{"formula": "SnSi₂Ge", "sg": "Cm, no. 8", "xc": "LDA", "volume [A^3/atom]": 23.2}
{"formula": "Ge3Si", "sg": "P3m1", "case": "neutral Si-on-Ge antisite (site 3 of 6), 32-atom cell", "xc": "HSE06@PBE", "calculated widest band gap in the vicinity of the Fermi level [eV]": 0.884, "calculated energy gap between occupied and unoccupied states [eV]": 0.884}
{"formula": "SnC₂SiO₈", "sg": "Imm2, no. 44", "xc": "PBEsol", "directionally averaged hole effective mass (harmonic mean) [m_0]": 2.536, "Voigt–Reuss–Hill shear modulus [GPa]": 35.71, "Hill Young's modulus E_H [GPa]": 95.57, "highest phonon frequency at q = 0 for the cell used in the calculation [cm-1]": 2401, "isotropic Poisson ratio (VRH)": 0.338, "speed of sound (longitudinal, polycrystalline) [km s⁻¹]": 6.374}
{"formula": "TaNbN2", "sg": "P-6m2", "case": "F substituting for N (next to 6 Nb), 6.25% F", "xc": "PBEsol", "density of states within about 0.4 eV of the Fermi energy [states/eV per atom]": 0.196}
{"formula": "CaMgH₄", "sg": "I4₁md, no. 109", "xc": "PBEsol", "calculated bandgap energy [eV]": 2.93}
{"formula": "FeSi-type OsSi", "case": "Co-on-Os substitution (Co_Os), doped with 6.25% cobalt", "xc": "PBE", "net spin magnetization integrated over the cell [Bohr magnetons]": 1.001, "maximum spin magnetic moment on a single atom [Bohr magnetons]": 0.765}
{"formula": "YAlO₃ (112̄0) surface", "sg": "R3̄c, no. 167", "case": "slab thickness = 10.5 Å", "xc": "r2SCAN", "average nearest-neighbor distance [Å]": 1.932, "z_max − z_min of the slab's atomic positions [Å]": 9.781, "minimum distance between any two atoms [Å]": 1.810}
{"formula": "Ti₃SeS₂ (010) surface", "sg": "Cm, no. 8", "case": "slab thickness = 6.5 Å", "xc": "RPBE", "ionization energy [eV]": 3.40}
{"formula": "Ga₂PAs (100) surface", "sg": "P4̄m2, no. 115", "case": "slab thickness = 5.9 Å", "xc": "PBEsol+D3", "calculated bandgap energy [eV]": 0.15, "measured": "bulk Ga2PAs (alloy, F-43m): band gap 2.0 eV (300 K)"}
{"formula": "chalcopyrite CuAlSe2", "sg": "I-42d", "xc": "LDA", "lattice parameter a [Å]": 5.508, "c [Å]": 10.94, "measured": "a = 5.61 Å (298 K)"}
{"formula": "LiMg₂Ag₃", "sg": "P3̄m1, no. 164", "xc": "r2SCAN", "volume [A^3/atom]": 17.3}
{"formula": "In₅P₃As₂", "sg": "R3m, no. 160", "xc": "PBEsol", "remark": "without LO-TO splitting", "highest phonon wavenumber at q = 0 (without LO–TO splitting) [cm-1]": 322}
{"formula": "delta-WN", "sg": "P-6m2", "case": "(11-20) surface, 5.7 Å film", "xc": "PBE", "surface formation energy [J m-2]": 1.67}
{"formula": "TiOBr", "sg": "Pmmn, no. 59", "case": "2D form, 1L", "xc": "r²SCAN+D3(BJ)", "calculated bandgap energy [eV]": 0.00, "measured": "bulk TiOBr (Pmmn): band gap 1.65 eV (bulk)"}
{"formula": "BaSrNF (112̄0) surface", "sg": "R3m, no. 160", "case": "slab thickness = 7.7 Å", "xc": "PBEsol", "electron affinity χ [eV]": 1.45}
{"formula": "InAl₅N₆", "sg": "Cm, no. 8", "case": "Pb-on-Al substitution (Pb_Al) (site 4 of 5), on 1 of 10 sublattice sites", "xc": "PBEsol", "lattice parameter a [Å]": 16.85, "b lattice parameter [Å]": 3.212, "c [Å]": 5.239, "average of the 4 shortest interatomic distances from the doping site [Å]": 2.262, "ΔV_atom/V_atom [%]": 5.357}